Computed values

With HSE06, we obtain for Mg2Au3SbO6 in C2/m a formation energy per atom of -1.38 eV per atom.
Calculations on CaY15In15SiO48 in No. 1 with r²SCAN yield a formation energy per atom of -2.82 eV per atom.
With HSEsol, we obtain for Th4CN3 in No. 221 a formation energy per atom of -1.41 eV per atom.
Calculations on monoclinic Ga2S3 in No. 9 with HSE06 yield a formation energy per atom of -0.79 eV per atom. Measurements on it find a formation enthalpy of -516 kJ/mol (298 K, thermochemical tables).
Calculations on SiSe in No. 12 with vdW-DF-cx yield a formation energy per atom of -0.24 eV per atom.
With r²SCAN, we obtain for alpha-Eu2Mo3O12 a formation energy per atom of -2.52 eV per atom.
With HSEsol, we obtain for Ge3Te2O12 in No. 14 a formation energy per atom of -1.32 eV per atom.
Calculations on LaHfSbO6 in No. 149 with r²SCAN yield a formation energy per atom of -2.95 eV per atom.
Calculations on Ba3BiO in No. 221 with r2SCAN+rVV10 yield a formation energy per atom of -1.75 eV per atom.
With r²SCAN, we obtain for VS2 in I-4m2 a formation energy per atom of -0.99 eV per atom.
Calculations on NiGe2 in No. 225 with r²SCAN yield a formation energy per atom of -0.11 eV per atom.
With r2SCAN+rVV10, we obtain for Ca3Cd2O5 in C2/m a formation energy per atom of -2.51 eV per atom.
Calculations on InGeTe2 in No. 166 with r2SCAN+rVV10 yield a formation energy per atom of -0.19 eV per atom.
Calculations on Hf4Ge2SbTe in No. 38 with r²SCAN yield a formation energy per atom of -0.65 eV per atom.
With PBE0, we obtain for ordered Na0.5Li0.5CaLuSiO4F2 in No. 142 a formation energy per atom of -3.36 eV per atom.
Calculations on Fe5Ge2B in I4/mcm with r²SCAN yield a formation energy per atom of -0.02 eV per atom.
Calculations on CdRh2S4 in No. 227 with r²SCAN yield a formation energy per atom of -0.69 eV per atom.
With r²SCAN, we obtain for Sr2PtHfO6 in No. 14 a formation energy per atom of -2.72 eV per atom.
Calculations on Sr2PbSnTe4 in No. 166 with r²SCAN yield a formation energy per atom of -1.17 eV per atom.
Calculations on Ta6CN2 in No. 162 with PBEsol yield a formation energy per atom of -0.92 eV per atom.
Calculations on Zr3C2Sb2 in R-3m with r²SCAN yield a formation energy per atom of -0.81 eV per atom.
With r²SCAN, we obtain for SrRuH8 in No. 119 a formation energy per atom of -0.30 eV per atom.
With r²SCAN, we obtain for Rb2Ba2Ca3H12 in No. 148 a formation energy per atom of -0.53 eV per atom.
Calculations on MnCoSn in No. 129 with r²SCAN yield a formation energy per atom of -0.05 eV per atom.
With HSE06, we obtain for Rb3GdSc2O6 in No. 122 a formation energy per atom of -2.70 eV per atom.
With r²SCAN, we obtain for Lu8Sc8Pd8H in No. 12 (spin-paired calculation) a formation energy per atom of -0.67 eV per atom.
With r²SCAN, we obtain for PbGeO4 in No. 88 a formation energy per atom of -1.33 eV per atom.
Calculations on Zr3Ta2Ga3C in No. 193 with PBEsol yield a formation energy per atom of -0.63 eV per atom.
With r²SCAN, we obtain for Nb2FeAl3 in No. 166 a formation energy per atom of -0.41 eV per atom.
Calculations on Ga16BiAs15 in No. 156 with r2SCANh yield a formation energy per atom of -0.43 eV per atom.
With r²SCAN, we obtain for CsNa2Ba2H5Cl2 in I4/mmm a formation energy per atom of -1.08 eV per atom.
With r2SCANh, we obtain for Yb2ScTaO6 in P21/c a formation energy per atom of -3.50 eV per atom.